{"formula": "AgZn₅", "sg": "Cmmm, No. 65", "xc": "LAK", "density of states within about 0.2 eV of the Fermi level [states/eV per atom]": 0.260}
{"formula": "Y₄In₃GaO₁₂", "sg": "P1̄, No. 2", "xc": "hybrid DFT (HSE06)", "theoretical band gap [eV]": 4.41}
{"formula": "NiMnO₂F₂", "sg": "Cmmm, No. 65", "xc": "hybrid DFT (HSE06)", "remark": "not the ground state; doubtful", "theoretical band gap [eV]": 0.55}
{"formula": "chalcopyrite silver thiogallate", "case": "biaxially strained by +1.6% in the (110) plane", "xc": "PET-OMat-S (machine-learned potential)", "energy relative to the unstrained cell [meV/atom]": 3.553, "mean in-plane stress, positive in tension [GPa]": 1.595}
{"formula": "BaF₂ (barium fluoride)", "sg": "P4/nmm, No. 129", "case": "-1% uniaxial strain parallel to [110]", "xc": "DD-r2SCANH+SOC", "theoretical band gap [eV]": 11.25, "expt.": "unstrained BaF2 (Fm-3m): band gap 10.6 eV (probably a direct gap, at 298 K, by two-photon absorption)"}
{"formula": "Ti₂Pt₂InSb", "sg": "I4̄2d, No. 122", "xc": "MACE-MPA-0 (machine-learned potential)", "energy of formation [eV per atom]": -0.75}
{"formula": "YSc6InN8", "sg": "C2/m", "case": "+1% biaxial strain in the (001) plane", "xc": "DFT (r2SCAN)", "longest distance from In to its first shell of neighbours [Å]": 2.408, "strain normal to the (001) plane [%]": -0.548}
{"formula": "RuPt4NiSi4", "sg": "Amm2", "case": "-0.5% uniaxial strain along [100]", "xc": "DFT-PBEsol", "volume [Å³ per atom]": 14.1}
{"formula": "Ca2ScNbO6", "sg": "Fm-3m", "xc": "LAK", "mean electron mass [electron masses]": 0.66}
{"formula": "MgHgGe₂P₄", "sg": "I4̄, No. 82", "xc": "PET-OMAD-S (machine-learned potential)", "elastic constant C44 [GPa]": 41.60, "Poisson's ratio (Hill average)": 0.304, "longitudinal speed of sound in a polycrystal [km/s]": 4.915, "transverse speed of sound in a polycrystal [km/s]": 2.607, "elastic Debye temperature [K]": 309.8}
{"formula": "SnSe (tin monoselenide)", "case": "nanosheet", "xc": "DFT (LDA)", "remark": "doubtful", "mean electron mass [electron masses]": 0.09}
{"formula": "MnPtAl", "sg": "P63/mmc", "xc": "vdW-DF-cx", "volume [Å³ per atom]": 14.3}
{"formula": "Mo₂As₂P", "sg": "Imm2, No. 44", "case": "Imm2 ordered phase, 10% dissimilar pairs", "xc": "DFT-PBEsol", "density of states within about 0.4 eV of the Fermi level [states/eV per atom]": 0.283, "energy relative to the Imm2 order with 30% unlike pairs [meV/atom]": 10.23}
{"formula": "Ru₆Al₄SiGe", "sg": "C2/m, No. 12", "case": "+1% uniaxial strain parallel to [100]", "xc": "DFT-PBEsol", "reflectance at 589 nm [%]": 32.71, "refractive index at 589 nm": 2.795, "extinction coefficient at 589 nm": 1.488, "refractive index at 193 nm": 2.831, "extinction coefficient at 193 nm": 1.593}
{"formula": "BaRh2P2", "sg": "I4/mmm", "xc": "DFT-PBEsol", "energy of formation [eV per atom]": -1.03}
{"formula": "Zr₄Ni₅Ag₃Sn₄", "sg": "P4̄3m, No. 215", "xc": "DFT (LDA)", "remark": "doubtful: it includes the strain energy of another functional's geometry", "energy of formation [eV per atom]": -0.31}
{"formula": "Ga₃Sn₅", "sg": "Pmmm, No. 47", "xc": "DFT-PBEsol", "remark": "doubtful: it relaxed to a cell whose proportions differ from the given one's by over 8%", "energy of formation [eV per atom]": 0.02}
{"formula": "Nb₂NiBi", "sg": "P2₁/m, No. 11", "xc": "DFT (r2SCAN)", "shortest distance from Ni to its first shell of neighbours [Å]": 2.571, "longest distance from Ni to its first shell of neighbours [Å]": 2.649}
{"formula": "RbPbCl₃ (rubidium lead trichloride)", "sg": "R3̄, No. 148", "xc": "mBEEF", "remark": "doubtful: it includes the strain energy of another functional's geometry", "energy of formation [eV per atom]": -1.71}
{"formula": "HfSnTeS₃", "case": "nanosheet", "xc": "DFT-PBEsol", "remark": "doubtful: differences from other cells or methods may come from unequal k-meshes, smearings or other settings", "mean in-plane Young's modulus of the sheet [N/m]": 55.33}
{"formula": "Ta₇Cr₆", "sg": "R3̄m, No. 166", "xc": "DFT (r2SCAN)", "density of states within about 0.4 eV of the Fermi level [states/eV per atom]": 0.772}
{"formula": "PtNi₂Al₄", "sg": "R3̄m, No. 166", "xc": "DFT-PBEsol", "density of states within about 0.2 eV of the Fermi level [states/eV per atom]": 0.414}
{"formula": "AlGeTe3", "sg": "P-31m", "case": "on the lattice of InGeTe3", "xc": "hybrid DFT (HSE06)", "theoretical smallest direct gap [eV]": 1.513}
{"formula": "LaCrH₆", "sg": "R3̄m, No. 166", "xc": "hybrid DFT (HSE06)", "remark": "not the ground state", "mean electron mass [electron masses]": 0.42}